DFT results

Compound & Space group & Case & Functional & Calculated minimum vertical band gap [eV] & experiment \\
\hline
Li$_{2}$HOI & Pnma & +5.4% [100]/[010] shear strain & PBE0@PBE & 6.108 & - \\
ZrO$_{2}$ & I4/m & - & HSE03 & 5.626 & ZrO2 (monoclinic, P21/c): smallest direct gap = 5.3 eV (electron energy loss spectroscopy) \\
ZnSnO$_{2}$ & Pmm2 & - & HSE06@PBE & 1.943 & - \\
orthorhombic BaTiO$_{3}$ & - & +3% [010] uniaxial strain & WC & 2.846 & unstrained BaTiO3 (P4mm): smallest direct gap = 3.05 eV (298 K, optical absorption) \\
LaYO$_{3}$ & P3m1 & pressure: 7.5 GPa & GW (G0W0 from PBE) & 6.212 & - \\
VCoSi & F-43m & (001) plane strained biaxially by +3%, remaining dimensions unchanged & DFT (r2SCAN) & 1.224 & - \\
rock-salt YN & Fm-3m & - & DFT (r2SCAN) & 1.017 & smallest direct gap = 1.45 eV (powder, optical absorption edge) \\
orthorhombic Ca$_{2}$Si & - & +3.6% [100]/[010] shear strain & HSE06@PBE & 0.674 & unstrained Ca2Si (Pnma): band gap = 0.9 eV (298 K) \\
Y$_{3}$Sc$_{2}$In$_{3}$N$_{8}$ & Pm & +1.5% [010] uniaxial strain & HSEsol & 2.237 & - \\
Pd$_{3}$P$_{2}$S$_{8}$ & P-3m1 & -1.5% [1-100] uniaxial strain & rev-vdW-DF2 & 1.415 & - \\
ScBN$_{2}$ & Pmm2 & - & DFT-LDA & 0.683 & - \\
KCl & - & - & rSCAN & 5.749 & band gap = 8.4 eV (direct) \\
Al$_{3}$B$_{5}$N$_{8}$ & Amm2 & pressure: 6 GPa & hybrid DFT (HSE06) & 4.122 & - \\
AlSb & - & - & GW (G0W0 from PBE) & 1.960 & smallest direct gap = 2.27 eV (300 K) \\
Ba$_{2}$LaTaO$_{6}$ & Fm-3m & - & HSE06@PBE & 5.260 & - \\
CaF2 & Fm-3m & -3% biaxial strain in the (001) plane & GW (G0W0 from LDA) & 11.43 & unstrained CaF2 (Fm-3m): smallest direct gap = 12.1 eV (far-UV reflectance) \\
SrInAs & P3m1 & - & HSE06@PBE & 0.670 & - \\
SnGeBi$_{4}$Se$_{8}$ & C2/m & - & rev-vdW-DF2 & 0.232 & - \\
CdSn$_{2}$Zn$_{3}$O$_{6}$ & Pmm2 & - & PBE+D3 & 0.390 & - \\
SnGe$_{2}$Si$_{3}$N$_{8}$ & Pm & (010) biaxial strain, ε = +2.4% & DFT (PBE) & 1.877 & - \\
GeSnO$_{2}$ & P4mm & - & HSE06@PBE & 2.612 & - \\
LiTaO$_{3}$ & P4/mbm & - & DFT-LDA & 2.666 & LiTaO3 (R3c): smallest direct gap = 4.9 eV (298 K) \\
Ba2SrHf3O9 & P4/mmm & - & hybrid DFT (HSE06) & 5.411 & - \\
2H-SiC & P6$_{3}$mc & - & r²SCAN+rVV10 & 4.398 & SiC (cubic, F-43m): smallest direct gap = 6.0 eV (300 K) \\